DFT results

Hf3S2SeTe3 (No. 146), 2D form, 4-layer stack
functional: r2SCAN+D3(BJ)
electron affinity: 4.72 eV

ZrTa2N (P4/nmm), (100) surface, 6.6 Å film
functional: DFT (r2SCAN)
surface energy: 2.71 J/m²

barium sulfide BaS (No. 166), neutral native sulfur interstitial, biaxially strained by +0.8% in the (111) plane, cell of 32 atoms
functional: PBEsol+D3(BJ)
calculated widest gap near the Fermi level: 1.827 eV
calculated gap between filled and empty levels: 1.827 eV
lab value: undoped BaS (Fm-3m): band gap = 4.0 eV

Mg-Zr-Au compound MgZr2Au3 (No. 123)
functional: r2SCAN+D3(BJ)
density of states within about 0.2 eV of the Fermi level: 0.732 states/eV per atom

plutonium ruthenium silicide PuRu2Si2 (No. 139), (100) surface, 8.2 Å thick
functional: DFT (r2SCAN)
work function: 4.30 eV

Co-Ag compound CoAg (No. 164), (10-10) surface, 4.7 Å thick
functional: DFT (r2SCAN)
net moment: 0.97 μB per atom

magnesium zinc telluride MgZnTe2 (No. 33), (100) surface, 11.4 Å thick
functional: hybrid DFT (HSE06)
surface energy: 0.28 J/m²

europium rhodium silicide EuRhSi3 (No. 107), neutral missing silicon atom (4-fold site), pure-element reservoirs, 25-atom supercell
functional: DFT (r2SCAN)
remark: doubtful: it includes the strain energy of another functional's geometry
defect formation energy: 1.81 eV

CaZnSbH(11-20) (No. 166), 6.5 Å thick
functional: hybrid DFT (HSE06)
distance between the film's outermost nuclei: 4.885 Å
shortest distance between two atoms: 1.673 Å

Ti-V-Fe-Co compound TiVFeCo (No. 216)
functional: DFT (r2SCAN)
remark: doubtful
lattice constant a: 5.866 Å

MgAg2I4 (I-42m)
functional: PBEsol+D3(BJ)
energy of formation: -0.85 eV per atom

zirconium silicide Zr2Si (No. 140), bismuth substituting for silicon, 1 of 8 replaced
functional: DFT (r2SCAN)
lattice constant a: 6.676 Å
lattice constant c: 5.376 Å
mean distance from the doped site to its 10 nearest neighbours: 2.919 Å
change in volume per atom: 2.932 %

CaScAu4 (P4/mmm), Pt substituting for Au (next to 5 Au, 4 Ca and 1 Sc), 1 in 16
functional: r2SCAN+SOC
density of states within about 0.4 eV of the Fermi level: 0.440 states/eV per atom

Cd4SeS3 (No. 215)
functional: DFT (LDA)
remark: doubtful
mean electronic relative permittivity: 7.587
long-wavelength refractive index (mean over directions): 2.754
lab value: CdSe0.25S0.75 (alloy, P63mc): refractive index = 2.32 (film, transmission)

Fe-Co compound Fe5Co (No. 164)
functional: DFT (PBEsol)
calculated band gap: 0.00 eV

vanadium silicide V3Si2 (No. 127)
functional: PET-MAD-S 1.6 (machine-learned potential)
energy of formation: -0.53 eV per atom